First-principles data

We ran rev-vdW-DF2 on MoSn2S6 (molybdenum tin sulfide) (space group #12) and found that its mean interlayer distance is 5.636 angstrom.
We ran EAM (force field) on FeNi4 (space group C2/m) and found that its mean atomic volume is 11 Å3/atom.
We ran SevenNet-l3i5 (machine-learned potential) on Sb_{i}× in AlSb (aluminum antimonide) (space group #36) (+0.5% biaxial (11-20) strain, 32-atom supercell, Al-rich conditions) and found that its formation energy is 2.5 eV.
When the (110) surface of LiPdAgIn (space group F-43m) (4.5 Å film) is calculated with DFT (PBE), the electron work function is 4.1 eV.
When an ultrathin sheet of Bi4S3Te3 (space group #12) (2 ML) is calculated with hybrid DFT (HSE06), the valence band maximum below the vacuum level is 5.3 eV.
We ran r2SCAN+rVV10 on a Zn substitutional on B in calcite-type gallium borate (space group R$\bar{3}$c, no. 167) (1 in 8) and found that its ΔE_sub is 6.5 eV.
We ran AM05 on C2Si3 (space group #8) and found that its computed bandgap energy is 0.0 eV.
We ran DFT (PBE) on a (11-20)-oriented surface of Zr3NbC4 (zirconium niobium carbide) (space group #166) (4.9 Å slab) and found that its E_surf is 3.2 J/m².
When In_{Ag} (next to 12 Ag) in LiAg7 intermetallic (space group #225) (dopant: In, 3.57%) is calculated with DFT-LDA, the a is 7.982 angstrom, the average bond length at the dopant site (12 nearest neighbors) is 2.844 angstrom and the lattice volume change on a per-atom basis is 0.836 %.
We ran DFT (PBEsol) on S_{N} (next to 3 Si) in Sn3Si3N8 (space group #174) (on 1 of 16 sublattice sites) and found that its ΔE_sub is 3.0 eV.
We ran DFT (PBEsol) on the B3N2P (11-20) surface (space group #156) (4.1 Å slab) and found that its mean density of states in a window of roughly ±0.2 eV centred on EF is 0.124 states/eV per atom.
When Va_{O}× in Si2N2O (space group #36) (30-atom simulation cell) is calculated with DFT (PBE), the mean outward relaxation of the nearest neighbours around the defect is -0.240 angstrom and the displacement d_max of the most displaced host atom is 0.253 angstrom.
When TaSn4S10 (tantalum tin sulfide) (space group #164) is calculated with rVV10, the mean density of states in a window of roughly ±0.4 eV centred on EF is 0.175 states/eV per atom.
When the alpha-TiO (100) surface (space group #12) (16.7 Å slab) is calculated with DFT (r2SCAN), the electron work function is 3.2 eV. In experiments on TiO (phase not stated), the work function is 4.7 eV (photoemission spectroscopy).
When a (110)-oriented surface of NbRu2Al intermetallic (space group #225) (8.7 Å slab) is calculated with DFT-LDA, the mean density of states in a window of roughly ±0.2 eV centred on EF is 0.589 states/eV per atom.
We ran DFT (PBE) on S_{N} (site 1 of 2) in β-Si3N4 (on 1 of 24 sublattice sites) and found that its computed largest energy gap near the Fermi level is 2.845 eV and its computed ε(lowest unoccupied) − ε(highest occupied) is 0.198 eV. As measured, undoped Si3N4 (amorphous) has a band gap of 5.0 eV (stoichiometric).
We ran DFT (PBE) on δ′-Ti2N and found that its enthalpy of formation is -1.3 eV/atom. Measurements on Ti2N (P42/mnm) find a formation enthalpy of -397.4 kJ/mol (handbook value quoted as experimental).
When Va_{C}× in bct C (space group #139) (vs. pure elements, 32 atoms/cell) is calculated with SevenNet-l3i5 (machine-learned potential), the formation energy is 5.0 eV. As measured, C (graphite, P63/mmc) has a vacancy formation energy of 7 eV (for C).
When the (100) surface of BaNiS2 (space group P4/nmm) (8.7 Å film) is calculated with DFT (r2SCAN), the electron work function is 4.0 eV.
We ran DFT-LDA on Va_{Ba}× in cubic BaMoO3 (35-atom simulation cell) and found that its mean density of states in a window of roughly ±0.4 eV centred on EF is 0.363 states/eV per atom.
When O_{N} in HfWN2 (hafnium tungsten nitride) (space group #187) (on 1 of 18 sublattice sites) is calculated with DFT (PBEsol), the mean density of states in a window of roughly ±0.4 eV centred on EF is 0.403 states/eV per atom.
When an ultrathin sheet of Bi4Sb2Te9 (space group #12) (2 ML) is calculated with PBE+D3(BJ), the electron affinity χ is 4.4 eV.
We ran DFT (PBEsol) on the Al3P2As (11-20) surface (space group #156) (3.9 Å slab) and found that its electron affinity χ is 3.8 eV.
We ran HSE06@PBE on the (100) surface of Ga4AlP5 (space group Imm2) (3.9 Å film) and found that its electron affinity χ is 3.5 eV.